First-principles data

Crystal; Space group; Case; lab value; Theory; Remark; Result
FeBr2; No. 164; -; -; r²SCANh; -; calculated direct gap E_g^dir 2.46 eV
Ba2V2Te2O11; No. 11; -; -; r²SCAN; -; "a 7.525 Å; unit-cell parameter b 7.684 Å; cell length c 9.629 Å; lattice angle β 93.81 °"
triphylite (LiFePO4); -; -; formation enthalpy = -1616 kJ/mol (high-temperature drop calorimetry); MS2; -; ΔE_f -2.1 eV atom⁻¹
TbPO4; No. 141; -; -; vdW-DF-cx; -; "shear modulus (isotropic average) 61.8 GPa; Young's modulus of a randomly oriented polycrystal 163 GPa; orientation-averaged Poisson's ratio 0.319; C11 283 GPa; C12 30.7 GPa; C13 98.2 GPa"
beta-CdTeO3; -; with r2SCAN cell and atomic positions; CdTeO3 (phase not stated): band gap = 3.9 eV (direct); B3LYP; -; calculated energy gap 4.2 eV
hcp Mg; P63/mmc; -; C33 = 61 GPa (hexagonal, single crystal, 293 K, isothermal), C44 = 16.4 GPa (single crystal, 298 K), C66 = 16.9 GPa (hexagonal, single crystal, 298 K); LDA; -; "C33 71.2 GPa; C44 19.6 GPa; C66 18.3 GPa"
ThOS; No. 129; -; volume = 17.62 Å³/atom (100 K, diffraction); BLYP; -; cell volume per atom 19 A^3/atom
RbCoF3; Pm-3m; -; a = 4.127 Å (cubic perovskite); revPBE+D3; -; a 4.185 Å
HoAu2; No. 139; -; a = 3.677, c = 8.942 Å (diffraction); PBEsol; -; "a 3.661 Å; cell length c 8.891 Å"
Bi2Ge3O9; No. 176; -; -; B3LYP; -; ΔE_f -1.6 eV atom⁻¹
inverse spinel CoGa2O4; No. 74; structure relaxed with r2SCAN+D4; CoGa2O4 (spinel, Fd-3m): refractive index = 1.999 (single crystal, at 600 nm, ellipsometry); HSE06; on the structure from r²SCAN+D4, of the electrons alone, at long wavelengths; "refractive index n 1.97; optical birefringence 0.0211"
hexagonal HoMnO3; No. 185; -; -; revTPSS; -; ΔE_f -2.7 eV atom⁻¹
CoPt3; Pm-3m; -; C11 = 297 GPa (L12 ordered (Cu3Au type), single crystal, 300 K, inelastic neutron scattering); optB86b-vdW; -; "shear modulus (isotropic average) 97.6 GPa; Young's modulus of a randomly oriented polycrystal 256 GPa; orientation-averaged Poisson's ratio 0.312; C11 320 GPa; C12 180 GPa; C13 180 GPa"
CsCl-type TmZn; -; -; volume = 21.70 Å³/atom (diffraction); vdW-DF2; -; cell volume per atom 23 A^3/atom
YbTe; Fm-3m; -; optical gap = 1.8 eV (optical absorption); PBE0; -; calculated energy gap 2.0 eV
Mg7Si4O14(OH)2; No. 5; -; Mg1.75SiH0.5O4 (alloy, hydrous wadsleyite, Imma): bulk modulus = 153 GPa (single crystal, isothermal, K' fixed at 4, high-pressure X-ray diffraction); LDA; -; bulk modulus 154 GPa
Hf3Si2; No. 127; -; -; PET-MAD (a learned potential that was trained on r²SCAN), at its own relaxed structure and not DFT's; -; ΔE_f -0.8 eV atom⁻¹
rutile MgF2; P42/mnm; on the r2SCAN structure; volume = 10.87 Å³/atom (diffraction); AFQMC; in a supercell of 12 atoms, carried to the infinite crystal by the RPA; cell volume per atom 11 A^3/atom
Li2In2SiS6; No. 9; -; volume = 21.87 Å³/atom (296 K, diffraction); r²SCAN+D3; -; cell volume per atom 22 A^3/atom
SbSeI; No. 62; r2SCAN+rVV10 optimized structure; -; r²SCAN0; -; calculated direct gap E_g^dir 2.85 eV
wolframite-type InNbO4; -; -; -; B3LYP; -; calculated direct gap E_g^dir 5.17 eV
CdSc2S4; No. 227; with r2SCAN cell and atomic positions; band gap = 2.3 eV (spinel); G₀W₀@PBE; -; calculated direct gap E_g^dir 2.28 eV
Co2Al5; No. 194; -; volume = 13.67 Å³/atom (diffraction); revPBE+D3; -; cell volume per atom 13 A^3/atom
elpasolite Cs2NaBiCl6; -; r2SCAN+rVV10 optimized structure; optical gap = 3.1 eV (powder, diffuse reflectance); HSE06; -; calculated energy gap 4.7 eV
Bi2O2Se; I4/mmm; -; volume = 18.49 Å³/atom (diffraction); BEEF-vdW; -; cell volume per atom 20 A^3/atom
rock-salt LaSb; Fm-3m; -; a = 6.475 Å (NaCl type); HSE06+D3; -; a 6.416 Å
B1 MgO; -; -; formation enthalpy = -143.84 kcal/mol (periclase); RPBE; -; ΔE_f -2.5 eV atom⁻¹
triclinic CuWO4; P-1; -; a = 4.709, b = 5.845, c = 4.884 Å (triclinic cuproscheelite, powder x-ray diffraction, on the paper's own axes); PBE+D3; -; "a 4.734 Å; unit-cell parameter b 4.899 Å; cell length c 5.939 Å; α 87.56 °; lattice angle β 81.73 °; lattice angle γ 86.86 °"
zinc-blende AlSb; -; -; band gap = 1.58 eV (zincblende, 300 K); r²SCAN0; -; calculated energy gap 2.5 eV
La2ZrS5; Pnma; -; a = 11.478, b = 8.201, c = 7.38 Å (100 K, diffraction, on the paper's own axes); optB86b-vdW; -; "a 11.399 Å; unit-cell parameter b 8.231 Å; cell length c 7.367 Å"
Fe2B2O5; No. 2; cell and ions relaxed in r2SCAN+U; -; PBEsol with its own U and V; -; spin moment per Fe atom 3.42 μ_B
B2 ScPt; Pm-3m; -; volume = 17.48 Å³/atom (diffraction); optB86b-vdW; -; cell volume per atom 18 A^3/atom